Computed values

## orthorhombic Ga2MgTe4 [Aem2, No. 39]
revTPSS results
energy of formation: -0.5 eV per atom

## tetragonal ZrSr2O2S2 [I4/mmm, No. 139]
LDA results
lowest optical phonon at the zone centre (negative if imaginary): 84.02 cm⁻¹
mean electronic relative permittivity: 5.736
long-wavelength refractive index (mean over directions): 2.395
birefringence (extraordinary less ordinary index): 0.132
onset of strong absorption (10 per μm): 2.977 eV
reflectance at 589 nm: 21.61 %

## tetragonal In2SrS4 [I422, No. 97]
PBEsol results
lowest optical phonon at the zone centre (negative if imaginary): 52.03 cm⁻¹
mean electronic relative permittivity: 5.922
long-wavelength refractive index (mean over directions): 2.433
birefringence (extraordinary less ordinary index): 0.318

## 10H-ZnS, +1.5% shear strain between [11-20] and [1-100]
PET-OMAD-S (machine-learned potential) results
energy relative to the unstrained cell: 0.448 meV/atom
shear stress: 0.497 GPa

## monoclinic C4H6N6Se3 [C2/c, No. 15]
r2SCAN+D3(BJ) results
calculated band gap: 1.4 eV

## trigonal ZnCoSr2O2S2 [P3m1, No. 156], on the lattice of Sr2CoZnO2Se2
PBEsol results
calculated band gap: 0.3 eV

## monoclinic CdLi2SiS2Se2 [Pm, No. 6]
r2SCAN results
volume: 22 Å³ per atom

## tetragonal CuNi2Sb [P4/mmm, No. 123]
SCAN+rVV10 results
density of states within about 0.2 eV of the Fermi level: 0.704 states/eV per atom
mean Fermi velocity: 4.096 10⁵ m/s

## orthorhombic Al7N3P3As [Imm2, No. 44]
PET-OMAD-S (machine-learned potential) results
bulk modulus: 114 GPa

## W2SSe2Te [P3m1], +0.8% biaxial strain in the (0001) plane
HSE06+D3 results
calculated smallest direct gap: 1.162 eV
energy relative to the unstrained cell: 1.799 meV/atom
mean in-plane stress, positive in tension: 1.863 GPa

## tetragonal In3Ir4Fe [P4/mmm, No. 123], +1.2% biaxial strain in the (001) plane
MACE-MPA-0 (machine-learned potential) results
volume: 16 Å³ per atom

## tetragonal Cd3Be2SSe4 [I-4m2, No. 119], -3% biaxial strain in the (001) plane
OFR2 results
remark: doubtful
hole mass (harmonic mean over directions): 0.303 m_e

## orthorhombic VTiGe2Si2 [F222, No. 22]
LDA results
volume: 14 Å³ per atom

## cubic Ta [Im-3m, No. 229], +3.38% shear strain between [001] and [110]
r2SCAN+rVV10 results
calculated band gap: 0.0 eV
measured: unstrained Ta (Im-3m): band gap = 0 eV (a metal, no gap)

## NpN [P63mc]
HSE06 results
largest spin moment on one atom: 3.174 μB
energy relative to the rocksalt structure: 45.23 meV/atom
measured: NpN (Fm-3m): ordered moment = 1.4 μB (polycrystal, for Np)

## trigonal Cu4Ni5Ge2Sb [P3m1, No. 156]
vdW-DF results
remark: doubtful: it includes the strain energy of another functional's geometry
energy of formation: 0.1 eV per atom

## rhombohedral Al3Ga4P6As [R3m, No. 160]
PET-OMat-S (machine-learned potential) results
elastic constant C44: 41.55 GPa
Poisson's ratio (Hill average): 0.242
Vickers hardness (empirical estimate): 7.099 GPa
longitudinal speed of sound in a polycrystal: 6.317 km/s
transverse speed of sound in a polycrystal: 3.684 km/s
elastic Debye temperature: 439.2 K

## orthorhombic Ga5In3P5As3 [Pmm2, No. 25]
LAK results
hole mass (harmonic mean over directions): 0.261 m_e

## trigonal Y4In3BN8 [P3m1, No. 156]
HSE06 results
calculated band gap: 1.0 eV

## Ru8Cu [I4/mmm]
PET-OMat-S (machine-learned potential) results
energy of formation: 0.2 eV per atom

## MgCrMn2B4 [Pmmm]
r2SCAN results
density of states within about 0.2 eV of the Fermi level: 0.344 states/eV per atom
shear modulus (Hill average): 157.0 GPa
Young's modulus (Hill average): 372.6 GPa
Poisson's ratio (Hill average): 0.186
longitudinal speed of sound in a polycrystal: 8.751 km/s
transverse speed of sound in a polycrystal: 5.433 km/s

## tetragonal Ir8Si [I4/mmm, No. 139]
HSE06 results
volume: 14 Å³ per atom

## trigonal Ga5In3Se5S3 [P3m1, No. 156]
r2SCAN+D4 results
remark: doubtful: it includes the strain energy of another functional's geometry
energy of formation: -0.7 eV per atom

## monoclinic P2SSe2 [C2/m, No. 12], at 0.5 GPa
r2SCAN+D3(BJ) results
lattice constant a: 13.40 Å
lattice constant b: 3.495 Å
lattice constant c: 9.180 Å
density: 3.899 g/cm³
mean distance to the nearest neighbour: 2.245 Å
mean distance from the P site to its first shell of neighbours: 2.456 Å